{"formula": "trigonal V3S4Se2", "sg": "P3m1", "case": "using the Sn3S4Se2 cell parameters", "xc": "LAK", "magnetic moment per atom [μ_B/atom]": 0.36}
{"formula": "tetragonal HfNb2Mn3", "sg": "P4/mmm", "xc": "MS-PBEl", "magnetic moment per atom [μ_B/atom]": 0.00}
{"formula": "tetragonal TiHg", "sg": "P4/mmm", "xc": "HSE06 hybrid DFT", "magnetic moment per atom [μ_B/atom]": 0.50}
{"formula": "rhombohedral RbCrF6", "sg": "R-3", "xc": "TASK", "magnetic moment per atom [μ_B/atom]": 0.12}
{"formula": "cubic NiZrF6", "sg": "Fm-3m", "case": "under biaxial strain of +1.5% in the (001) plane, other dimensions fixed", "xc": "PBE0-1/3", "magnetic moment per atom [μ_B/atom]": 0.25}
{"formula": "tetragonal MoAu6Zn", "sg": "P4/mmm", "xc": "AM05", "remark": "doubtful: a missing or small moment may come from starting with too little spin, or none", "magnetic moment per atom [μ_B/atom]": 0.00}
{"formula": "rhombohedral Cr2Ge2STe3", "sg": "R3m", "xc": "optB88-vdW", "magnetic moment per atom [μ_B/atom]": 1.00}
{"formula": "monoclinic nickel tungstate", "xc": "r2SCAN meta-GGA", "remark": "not the ground state", "magnetic moment per atom [μ_B/atom]": 0.33}
{"formula": "tetragonal ScZrCuZn", "sg": "P4mm", "xc": "r2SCAN meta-GGA", "magnetic moment per atom [μ_B/atom]": 0.29}
{"formula": "tetragonal Co2Pt2CuAl", "sg": "P4mm", "xc": "DFT-LDA", "magnetic moment per atom [μ_B/atom]": 0.52}
{"formula": "tetragonal WMn2Pt", "sg": "P4/mmm", "case": "ε_[110] = +0.8%, uniaxial", "xc": "WC", "magnetic moment per atom [μ_B/atom]": 0.51}
{"formula": "tetragonal Li2MnSnSe4", "sg": "I-4", "case": "under biaxial strain of +3% in the (001) plane, other dimensions fixed", "xc": "BLYP", "magnetic moment per atom [μ_B/atom]": 0.00}
{"formula": "tetragonal Co3CuAl2", "sg": "P4mm", "case": "+3% equibiaxial strain in (001)", "xc": "DFT-LDA", "magnetic moment per atom [μ_B/atom]": 0.38}
{"formula": "tetragonal CeCuOSe", "sg": "P4/nmm", "xc": "DFT-LDA", "magnetic moment per atom [μ_B/atom]": 0.25}
{"formula": "orthorhombic IrNi5", "sg": "Cmmm", "case": "-2.25% equibiaxial strain in (010)", "xc": "BEEF-vdW", "magnetic moment per atom [μ_B/atom]": 0.62}
{"formula": "D019 Fe3Sn", "case": "under biaxial strain of +2.4% in the (0001) plane, other dimensions fixed", "measured": "Fe3Sn (P63/mmc): net moment 1.7 μB/atom (at 2 K, by SQUID magnetometry, on a single crystal)", "xc": "r2SCAN meta-GGA", "magnetic moment per atom [μ_B/atom]": 2.04}
{"formula": "hexagonal vanadium monoselenide", "sg": "P6_3/mmc", "case": "ε_[0001] = +2%, uniaxial", "xc": "SCAN", "remark": "not the ground state", "magnetic moment per atom [μ_B/atom]": 1.50}
{"formula": "cubic Sn3MnO", "sg": "Pm-3m", "xc": "r2SCAN meta-GGA", "magnetic moment per atom [μ_B/atom]": 0.87}
{"formula": "tetragonal K2FeGeTe4", "sg": "I-42m", "case": "ε_[001] = +0.5%, uniaxial", "xc": "mTASK", "magnetic moment per atom [μ_B/atom]": 0.50}
{"formula": "trigonal VHf2S3Se3", "sg": "P3m1", "case": "using the VPt2S3Se3 cell parameters", "xc": "rVV10", "magnetic moment per atom [μ_B/atom]": 0.12}
{"formula": "2H-vanadium ditelluride", "sg": "P6_3/mmc", "case": "using the MoTe2 cell parameters", "xc": "rVV10", "magnetic moment per atom [μ_B/atom]": 0.33}
{"formula": "cubic Ir3Co", "sg": "Pm-3m", "case": "using the Ir3Rh cell parameters", "xc": "rSCAN", "magnetic moment per atom [μ_B/atom]": 0.75}
{"formula": "orthorhombic Ta2WVS8", "sg": "Pmm2", "xc": "HSE06+D3(BJ)", "magnetic moment per atom [μ_B/atom]": 0.17}
{"formula": "rhombohedral Ca2CoPt3", "sg": "R-3m", "xc": "HSE06 hybrid DFT", "remark": "not the ground state", "magnetic moment per atom [μ_B/atom]": 0.32}